Simulation summary

tetragonal AsLuNbO8Y (I-4m2, no. 119) was studied in LDA+U, where its harmonic mean of the directional hole effective masses equals 3.679 m0.

Within DFT (PBEsol), orthorhombic SSe2TeZn4 (Pmm2, no. 25) (remark: doubtful) is found to have an ε_∞ (isotropic average) of 7.631 and a zero-frequency electronic refractive index (directional average) of 2.762.

YV2Al4 (I4/mmm) (on the lattice of YNb2Al4) was studied in TPSS, where its average DOS within approximately ±0.2 eV of the Fermi level equals 0.627 states/eV per atom.

tetragonal AgB (I4/mmm, no. 139) was studied in rev-vdW-DF2, where its average DOS within approximately ±0.2 eV of the Fermi level equals 0.277 states/eV per atom and its average electron speed at the Fermi level equals 8.433 10⁵ m/s.

Within DFT (PBEsol), tetragonal Ta2Ti5 (I4/mmm, no. 139) (remark: without LO-TO splitting) is found to have an ω_max(Γ) of 245 cm⁻¹.

Within rVV10, beta-gold monoselenide (C2/m, no. 12) (+1% uniaxial deformation along [001]) is found to have a cell volume per atom of 24.3 Å^3/atom. When unstrained AuSe (C2/m) is measured, the volume is 23.02 Å³/atom (diffraction).

Na2PbCl6 (P-3m1) was studied in optB86b-vdW (remark: doubtful: it relaxed to a cell whose proportions differ from the given one's by over 8%), where its calculated electronic band gap equals 0.92 eV.

tetragonal AgLaMoO8W (I-4, no. 82) was studied in HSE06 hybrid DFT, where its cell volume per atom equals 14.2 Å^3/atom.

cubic In2MgSr (Fm-3m, no. 225) was studied in DFT (PBEsol), where its cell volume per atom equals 26.6 Å^3/atom.

Within PET-OMAD-S (machine-learned potential), hexagonal AuMg4Zr (P6/mmm, no. 191) is found to have a wavenumber of the lowest-lying optical phonon at the Brillouin zone centre (negative if imaginary) of -92.40 cm⁻¹.

cubic distrontium germanide (Fm-3m, no. 225) (-1.5% uniaxial deformation along [111]) was studied in r2SCAN meta-GGA, where its calculated E_g^dir equals 0.517 eV.

Within revTPSS, HfFe5 (Cmmm) (remark: doubtful: it includes the strain energy of another functional's geometry) is found to have a formation enthalpy of -0.02 eV atom⁻¹.

orthorhombic AsCs2Li4Sb (Pmm2, no. 25) was studied in r2SCAN meta-GGA, where its electron band mass equals 0.27 m0.

Within r2SCAN meta-GGA, rhombohedral ordered Cs1.5Li1.5P (R-3m, no. 166) (remark: without LO-TO splitting) is found to have an ω_max(Γ) of 526 cm⁻¹.

trigonal Co3Fe2Sn (P-3m1, no. 164) (same cell size and shape as Fe2Co3Ge) was studied in PBEsol+SOC, where its average DOS within approximately ±0.2 eV of the Fermi level equals 1.172 states/eV per atom, its highest spin magnetic moment among all atomic sites equals 2.719 μ_B and its maximum absolute site-resolved orbital moment m_orb equals 0.062 μ_B.

Within r2SCAN meta-GGA, In4GaAs4Sb (I-4m2) (+0.75% biaxial strain in the (001) plane) (remark: without LO-TO splitting) is found to have an ω_max(Γ) of 236 cm⁻¹.

rhombohedral Mg5SSeTe3 (R3m, no. 160) was studied in PET-MAD-S 1.6 (machine-learned potential) (remark: without LO-TO splitting), where its ω_max(Γ) equals 370 cm⁻¹.

monoclinic AcLaS4Tl2 (P2/m, no. 10) was studied in SG4, where its highest Gamma-point phonon wavenumber of the calculated cell equals 245.6 cm⁻¹.

Within MN12-SX, tetragonal GeYZn2 (P4/mmm, no. 123) (+1.6% (001) biaxial strain) is found to have a calculated electronic band gap of 0.00 eV.

Within r2SCAN meta-GGA, orthorhombic AgCu3Ni (Imm2, no. 44) (-3% (001) biaxial strain) is found to have an average DOS within approximately ±0.2 eV of the Fermi level of 0.440 states/eV per atom.

Within DFT (PBEsol), Zr3TaC2N2 (R-3m) is found to have a calculated electronic band gap of 0.00 eV.

Within AM05, cubic InMgRh2 (Fm-3m, no. 225) is found to have a cell volume per atom of 15.6 Å^3/atom.

Within GW (G₀W₀@HSE06), chalcopyrite copper gallium sulfide (I-42d, no. 122) (+0.75% (001) biaxial strain) is found to have a calculated E_g^dir of 2.096 eV. In experiments on unstrained CuGaS2 (chalcopyrite, I-42d), the band gap is 2.43 eV.

Within rVV10, orthorhombic Hg5Te6Zn (I222, no. 23) is found to have an average DOS within approximately ±0.4 eV of the Fermi level of 0.094 states/eV per atom.